AlNaSi (P63/mmc, No. 194)
functional: revPBE0
V/N: 23.9 A^3/atom
experimental value: AlNaSi (P4/nmm): volume = 21.03 Å³/atom (diffraction)